Simulation summary

| formula | symmetry | system | functional | remark | result | experimental value |
|---|---|---|---|---|---|---|
| LiH | Fm-3m | at 10 GPa | LDA | without LO-TO splitting | highest zone-center phonon frequency 830 cm⁻¹ | LiH (Fm-3m) at ambient pressure: highest zone-centre phonon = 592.4 cm⁻¹ |
| Br2Cl4Cs2Sn | No. 139 | - | PET-OMat-S (machine-learned potential) | - | formation energy -1.62 eV per atom | - |
| C2NbSi | No. 115 | - | PBE | - | bulk modulus 189 GPa | - |
| TaW7 | No. 200 | - | PBE | - | volume 16.7 Å³ per atom | - |